| Crystal | Space group | Case | Functional | Result | measured |
|---|---|---|---|---|---|
| Mg$_2$WAu$_3$ | #123 | - | WC | mean density of states in a window of roughly ±0.2 eV centred on E$_F$ 0.446 states/eV per atom | - |
| Nb$_2$V$_3$Fe | #166 | (0001)-plane biaxial strain: +1.5% | MS1 | mean density of states in a window of roughly ±0.2 eV centred on E$_F$ 0.777 states/eV per atom; strain energy 4.840 meV atom⁻¹; mean biaxial stress (tension positive) 3.578 GPa | - |
| Ta3Mo2Co | P4/mmm | - | r²SCAN | mean density of states in a window of roughly ±0.2 eV centred on E$_F$ 0.771 states/eV per atom | - |
| Cu$_3$SnTe$_4$ | #121 | - | r2SCAN+SOC | mean density of states in a window of roughly ±0.2 eV centred on E$_F$ 0.422 states/eV per atom | - |
| Ti3ZrRu4 | Pmmm | - | r2SCAN+SOC | mean density of states in a window of roughly ±0.2 eV centred on E$_F$ 0.254 states/eV per atom | - |
| L12 Fe$_3$Ge | - | ε_[111] = -2%, uniaxial | LDA | mean density of states in a window of roughly ±0.2 eV centred on E$_F$ 0.953 states/eV per atom; average Fermi velocity 2.035 10⁵ m/s; electron spin polarization in an energy window around E$_F$ -66.64 %; largest local magnetic moment (spin contribution) 2.094 μB | unstrained Fe3Ge (Pm-3m): ordered moment = 2.2 μB (for Fe, magnetization and Mossbauer spectroscopy) |
| Ti$_3$Zr | #187 | lattice parameters set to Sc$_3$Zr values | PBEsol | mean density of states in a window of roughly ±0.2 eV centred on E$_F$ 1.518 states/eV per atom; average Fermi velocity 1.969 10⁵ m/s; direction-averaged Drude plasma frequency 2.840 eV; ab-plane unscreened plasma frequency 3.159 eV; intraband plasma energy for polarisation parallel to the c axis 2.059 eV; bulk resistivity × MFP, directional mean 16.25 10⁻¹⁶ Ω m² | - |
| AuAg | #129 | - | PBEsol | mean density of states in a window of roughly ±0.2 eV centred on E$_F$ 0.297 states/eV per atom; average Fermi velocity 11.31 10⁵ m/s; direction-averaged Drude plasma frequency 8.593 eV; ab-plane unscreened plasma frequency 8.765 eV; intraband plasma energy for polarisation parallel to the c axis 8.238 eV; bulk resistivity × MFP, directional mean 8.867 10⁻¹⁶ Ω m² | Au0.5Ag0.5 (alloy, Fm-3m): plasma energy = 9.02 eV (film, Drude term of a Drude plus two-critical-point model) |
| V4AuSnC2 | P-6m2 | - | HSE06 | mean density of states in a window of roughly ±0.2 eV centred on E$_F$ 0.476 states/eV per atom | - |
| MoAlSi | #43 | lattice parameters set to TaAlSi values | r²SCAN | mean density of states in a window of roughly ±0.2 eV centred on E$_F$ 0.650 states/eV per atom; direction-averaged Drude plasma frequency 3.325 eV; bulk resistivity × MFP, directional mean 15.40 10⁻¹⁶ Ω m² | - |
| YRhAuAg | Pmmm | - | HSE06 | mean density of states in a window of roughly ±0.2 eV centred on E$_F$ 0.088 states/eV per atom | - |
| Mo$_2$Cr$_3$Fe | #166 | - | r²SCAN | mean density of states in a window of roughly ±0.2 eV centred on E$_F$ 1.352 states/eV per atom | - |
| Zr$_2$O | #162 | - | r²SCAN | mean density of states in a window of roughly ±0.2 eV centred on E$_F$ 0.379 states/eV per atom | - |
| TaMoS$_3$Te | #156 | (0001)-plane biaxial strain: +2% | LDA | mean density of states in a window of roughly ±0.2 eV centred on E$_F$ 0.623 states/eV per atom; largest local magnetic moment (spin contribution) 0.000 μB | - |
| Zr$_2$PdAl$_3$ | #166 | ε_[1-100] = +3%, uniaxial | PBEsol | mean density of states in a window of roughly ±0.2 eV centred on E$_F$ 0.991 states/eV per atom; strain energy 9.009 meV atom⁻¹; uniaxial stress σ (positive in tension) 5.573 GPa | - |
| Ti$_4$Se$_5$ | #87 | - | HISS | mean density of states in a window of roughly ±0.2 eV centred on E$_F$ 0.243 states/eV per atom | - |
| CaIn$_4$Sb$_2$ | #166 | - | r²SCAN | mean density of states in a window of roughly ±0.2 eV centred on E$_F$ 0.546 states/eV per atom | - |
| AuNiO$_2$ | #194 | - | r2SCAN-L | mean density of states in a window of roughly ±0.2 eV centred on E$_F$ 0.423 states/eV per atom; electron spin polarization in an energy window around E$_F$ 97.00 %; largest local magnetic moment (spin contribution) 0.984 μB | - |
| SrOsIrSe$_6$ | #149 | - | OFR2 | mean density of states in a window of roughly ±0.2 eV centred on E$_F$ 0.651 states/eV per atom | - |
| YRh2NiB | P4/mmm | - | LAK | mean density of states in a window of roughly ±0.2 eV centred on E$_F$ 0.061 states/eV per atom | - |
| Zr$_4$CN$_2$O | #10 | lattice parameters set to Ti$_4$CN$_2$O values | PBEsol | mean density of states in a window of roughly ±0.2 eV centred on E$_F$ 0.260 states/eV per atom | - |
| ZrPbTe | #129 | lattice parameters set to ZrGeTe values | r²SCAN | mean density of states in a window of roughly ±0.2 eV centred on E$_F$ 0.272 states/eV per atom | - |
| CaAg | #63 | - | r²SCAN | mean density of states in a window of roughly ±0.2 eV centred on E$_F$ 0.554 states/eV per atom; average Fermi velocity 6.028 10⁵ m/s | - |
| Co$_2$MnAl | #123 | - | PBEsol+SOC | mean density of states in a window of roughly ±0.2 eV centred on E$_F$ 0.483 states/eV per atom; largest local magnetic moment (spin contribution) 2.751 μB; largest orbital moment magnitude on any atom 0.021 μB | - |